First-principles data

Calculations on HgNa2SiS4 in #121 ([110] axis strained uniaxially by -1.5%) with PET-OMAD-S (machine-learned potential) yield a lowest optical phonon at the zone centre (negative if imaginary) of 35.10 cm⁻¹.
With RPA@r2SCAN, we obtain for NbW3 in P4/mmm a formation energy of 0.0 eV per atom.
Calculations on two-layer pseudowollastonite (CaSiO3) (ε = +2.4% along [001], all other strain components zero) with PBEsol (remark: without LO-TO splitting) yield a highest zone-center phonon of 1124 cm⁻¹.
Calculations on RuNb2TiN4 in #25 with HSE06 yield a density of states within about 0.2 eV of the Fermi level of 0.169 states/eV per atom.
With LDA, we obtain for GaTlLi2Se4 in #82 an electron effective mass of 0.21 electron masses.
With r²SCAN, we obtain for SnAlPd in #216 a formation energy of -0.5 eV per atom.
With LDA, we obtain for Sc3As2 in #166 a volume of 21 Å³ per atom. In the lab, Sc3As2 (Pnma) shows a volume of 20.49 Å³/atom (diffraction).
With r²SCAN, we obtain for RuTaZr in #107 a resistivity times mean free path, ρλ (in the basal plane) of 12.51 10⁻¹⁶ Ω m² and a resistivity times mean free path, ρλ (along c) of 26.74 10⁻¹⁶ Ω m².
Calculations on AsNS2F6 in #12 with r2SCAN+D3(BJ) yield a volume of 15 Å³ per atom.
With PBEsol+D3(BJ), we obtain for ordered Mg0.75Hg0.25O in #156 a calculated smallest direct gap of 0.278 eV.
Calculations on CdRb2Cl2Br2 in #139 with HSE06 yield an elastic constant C33 of 30.80 GPa, an elastic constant C44 of 4.90 GPa, a Poisson's ratio (Hill average) of 0.310, a longitudinal speed of sound in a polycrystal of 2.811 km/s, a transverse speed of sound in a polycrystal of 1.474 km/s and an elastic Debye temperature of 151.3 K.
Calculations on Al2La6NO in #225 with HSE06 yield a calculated band gap of 0.0 eV.
Calculations on ordered Ba0.25Sr0.75S0.25Se0.75 in #47 with r²SCAN yield a density of 4.405 g/cm³, a mean distance to the nearest neighbour of 3.130 Å, a lattice constant a of 4.468 Å, a lattice constant b of 6.309 Å, a lattice constant c of 8.949 Å and a mean distance from Ba to its 6 nearest neighbours of 3.200 Å.
With RS-DDH+SOC, we obtain for CaZnSSe in P-4m2 a calculated band gap of 3.1 eV.
With PET-OMat-S (machine-learned potential), we obtain for ZnCu3Sc2Mg2 in #115 (remark: without LO-TO splitting) a highest zone-center phonon of 268 cm⁻¹.
Calculations on PbMg3Se4 in #121 with r²SCAN (remark: doubtful: two programs disagree under PBEsol) yield a hole mass (harmonic mean over directions) of 0.952 m_e.
With PBEsol, we obtain for Rb2KTeH in P4/mmm an elastic constant C13 of 7.55 GPa, an elastic constant C33 of 32.52 GPa, an elastic constant C44 of 11.46 GPa, a Poisson's ratio (Hill average) of 0.207, a longitudinal speed of sound in a polycrystal of 2.973 km/s and a transverse speed of sound in a polycrystal of 1.807 km/s.
Calculations on Sn2Te5 in #12 with BEEF-vdW (remark: doubtful) yield an electron effective mass of 0.19 electron masses.
Calculations on wurtzite BeSe in P63mc with LDA (VWN) (remark: doubtful: it includes the strain energy of another functional's geometry) yield an energy relative to the zinc blende structure of 5.76 meV/atom.
Calculations on Ta2Nb4Mo3W3 in Cm with SevenNet-l3i5 (machine-learned potential) yield a shear modulus (Hill average) of 48.87 GPa, a Young's modulus (Hill average) of 137.0 GPa, a highest zone-centre vibration of the computed cell of 227.8 cm⁻¹, an energy of mixing from TaNb2Mo3 and TaNb2W3 in the P2/m structure of 0.394 meV/atom, a Poisson's ratio (Hill average) of 0.401 and a longitudinal speed of sound in a polycrystal of 4.823 km/s.
Calculations on B5N4As in #82 with HSE06 (remark: doubtful) yield an electron effective mass of 0.34 electron masses.
With LDA, we obtain for CdTe ([001] axis strained uniaxially by +1%) an energy relative to the unstrained cell of 0.253 meV/atom and a uniaxial stress, positive in tension of 0.243 GPa.
Calculations on V2GeSi3 in Amm2 with r²SCAN yield a volume of 13 Å³ per atom.
Calculations on ZrTiGe2O8 in Immm with r²SCAN yield a volume of 11 Å³ per atom.
Calculations on Co3Fe2Mn in #10 with MEAM (force field) yield a lowest optical phonon at the zone centre (negative if imaginary) of 101.8 cm⁻¹.
Calculations on Cd3MgSeTe3 in R3m with PBEsol yield an elastic constant C13 of 29.11 GPa, an elastic constant C33 of 67.55 GPa, an elastic constant C44 of 12.03 GPa, a Poisson's ratio (Hill average) of 0.352, a longitudinal speed of sound in a polycrystal of 3.375 km/s and a transverse speed of sound in a polycrystal of 1.613 km/s.
With LDA, we obtain for Nb4Ti in #69 a volume of 17 Å³ per atom.
With BEEF-vdW, we obtain for ordered In0.5Al0.5Zn in #123 an elastic constant C33 of 73.00 GPa, an elastic constant C44 of 2.37 GPa and a Poisson's ratio (Hill average) of 0.446.
Calculations on Ga4P3As in Pmm2 with r²SCAN yield a formation energy of -0.5 eV per atom.
With r²SCAN, we obtain for ordered AlP0.625Sb0.375 in #6 ((010)-plane biaxial strain: +2.25%, cell clamped out of plane) (remark: without LO-TO splitting) a highest zone-center phonon of 426 cm⁻¹.
With HSE06, we obtain for Cd3ZnS2Te2 in R3m a calculated smallest direct gap of 0.957 eV.
Calculations on HfScY in #107 with PBEsol yield a resistivity times mean free path, ρλ (mean over directions) of 12.59 10⁻¹⁶ Ω m², a resistivity times mean free path, ρλ (in the basal plane) of 10.45 10⁻¹⁶ Ω m², a resistivity times mean free path, ρλ (along c) of 21.31 10⁻¹⁶ Ω m², a Poisson's ratio (Hill average) of 0.288, a longitudinal speed of sound in a polycrystal of 3.770 km/s and a transverse speed of sound in a polycrystal of 2.058 km/s.